Computed values

CsNiICl2 (P4/mmm) / r2SCAN+U+rVV10 / calculated band gap: 1.19 eV
LiAlV4O6 (C2/m) / r2SCAN+U / maximum local magnetic moment: 2.15 μ_B / net magnetization: 0.00 T / energy advantage of parallel spin alignment over the best alternative arrangement: -283 meV per magnetic atom
KBa3Nd2Zn12 (Imm2) / r²SCAN / volumetric mass density: 5.64 g/cm3 / energy relative to competing phases: 62 meV per atom / N(E_F): 0.65 per eV per atom
ThRu2B2 (Fddd) / r²SCAN / volumetric mass density: 10.19 g/cm3 / energy relative to competing phases: -51 meV per atom / cohesive energy E_c: 6.82 eV per atom / N(E_F): 0.28 per eV per atom
Cs2CoMoCl6 (P2/c) / r2SCAN+U+rVV10 / atomic volume: 27.9 A^3/atom
Li6NBr3 (Fm-3m) / PBE / atomic volume: 18.3 A^3/atom; vs observed: volume 17.59 Å³/atom (diffraction)
Sr2Ag9Zn8 (R-3m) / r²SCAN / magnetic moment: 0.00 μB/atom
Ca2C3 (C2/m) / r²SCAN / formation energy per atom: -0.26 eV per atom